{"formula": "S2 Sn1 Zn1", "sg": "R3m", "xc": "DFT-r2SCAN", "remark": "doubtful: it includes the strain energy of another functional's geometry", "formation energy [eV per atom]": -0.6}
{"formula": "Au1 Cu5 Sn2", "sg": "Amm2", "case": "(010) biaxial strain, ε = -0.5%", "xc": "DFT-PBEsol", "longest center-to-vertex distance in the Cu coordination polyhedron [angstrom]": 3.160}
{"formula": "Sc2 Se1 Te2", "case": "2D sheet", "xc": "MS2", "calculated Eg [eV]": 1.0}
{"formula": "Mn2AlB2 MAB phase", "sg": "Cmmm", "xc": "DFT-PBE", "magnetization M [μ_B/atom]": 0.2}
{"formula": "Mo1 Ta1 W2", "sg": "F-43m", "xc": "DFT-PBEsol", "density of states N(E) averaged over approximately EF ± 0.2 eV [states/eV per atom]": 0.410, "⟨vF⟩ [10⁵ m/s]": 7.846, "ħω_p (directional average) [eV]": 7.213, "directionally averaged resistivity–mean free path product [10⁻¹⁶ Ω m²]": 8.402}
{"formula": "B1 Be2 F2 K1 O3", "sg": "R-3c", "xc": "PET-OMat-S (machine-learned potential)", "average volume per atom [Å^3/atom]": 12, "expt.": "volume 11.77 Å³/atom (298 K, diffraction)"}
{"formula": "ordered SnS0.2SeTe0.8", "sg": "P3m1", "xc": "DFT-PBE", "calculated Eg [eV]": 0.0}
{"formula": "ordered Ge0.5Si0.5N", "sg": "P3m1", "xc": "MACE-MPA-0+D3(BJ) (machine-learned potential)", "average volume per atom [Å^3/atom]": 13}
{"formula": "ordered ZnS0.6Te0.4", "sg": "R3m", "xc": "DFT-PBE", "average volume per atom [Å^3/atom]": 24}
{"formula": "Al4 Cu1 Ru1", "sg": "P4/mmm", "case": "(110) biaxial strain, ε = -1.5%", "xc": "DFT-PBEsol", "average volume per atom [Å^3/atom]": 16}
{"formula": "lanarkite-type Pb2MoO5", "case": "ε_[010] = +2%, uniaxial", "xc": "DFT-PBE", "average volume per atom [Å^3/atom]": 19, "expt.": "unstrained Pb2MoO5 (C2/m): volume 17.19 Å³/atom (293 K, diffraction)"}
{"formula": "ordered LiTa0.5Nb0.5O3", "sg": "R3", "case": "(0001) biaxial strain, ε = -1.5%", "xc": "AM05", "calculated direct band gap [eV]": 4.091}